[r2SCAN] LiNbO3-type MgSiO₃, P = 6 GPa (remark: without LO-TO splitting): top zone-centre optical mode = 887 cm^-1 [measured: MgSiO3 (R-3) at ambient pressure: highest zone-centre phonon = 802 cm⁻¹ (powder, 293 K, Raman spectroscopy)]
[PBEsol] ordered CaMg₁.₅Cd₀.₅Sb₂ in No. 8: m_h* (harmonic average over directions) = 0.186 m₀, VRH shear modulus G = 26.46 GPa, Young's modulus E in the Hill approximation = 65.96 GPa, maximum phonon frequency at Γ (simulation cell) = 269.9 cm^-1, ΔE_mix vs. P3̄m1 CaMg₂Sb₂ and P3̄m1 CaCd₂Sb₂ = -4.658 meV per atom, Poisson's ratio (Hill) = 0.246
[PBEsol] AlLaCa₂N in No. 123: computed VBM–CBM gap = 0.00 eV
[PBEsol] SrClBr in P4/nmm (remark: without LO-TO splitting): top zone-centre optical mode = 174 cm^-1
[PBEsol] CuPdO₂ in No. 12: volume = 12.6 A^3/atom
[PBEsol] ZnLiAsO₄ in No. 82: n_avg (long-wavelength limit, mean over directions) = 1.755, double refraction (n_e − n_o) = 0.046
[LDA] Ga₂ZnS₄ in No. 111: softest optical mode frequency at q = 0 (negative if unstable) = 94.92 cm^-1
[r2SCAN] TaAlSr₂O₆ in No. 87, lattice parameters set to Sr₂AlBiO₆ values (remark: doubtful): computed VBM–CBM gap = 4.02 eV
[MACE-MPA-0 (machine-learned potential)] Al₅GaAg in No. 123: softest optical mode frequency at q = 0 (negative if unstable) = 75.34 cm^-1
[LDA] ordered Al₀.₂₅Ga₀.₇₅S in No. 5: electron effective mass = 0.29 m₀
[PBEsol] ordered Mg₀.₅Hg₀.₂₅Zn₀.₂₅S in No. 115: electron effective mass = 0.19 m₀
[B3LYP] K3F2Cl in P-3m1: computed E_g (direct) = 6.356 eV
[PBEsol] Cs2H2S in C2/c: heat of formation = -0.66 eV atom⁻¹
[optB88-vdW] TaVGe₄ in No. 12: volume = 16.3 A^3/atom
[LDA] PbZn₂YMg in No. 119: D(E) averaged from about 0.2 eV below to about 0.2 eV above E_F = 0.240 states/eV per atom
[PET-OMAD-S (machine-learned potential)] rutile PbO₂, +1.2% (100) biaxial strain: volume = 14.4 A^3/atom [measured: unstrained PbO2 (P42/mnm): volume = 13.88 Å³/atom (diffraction)]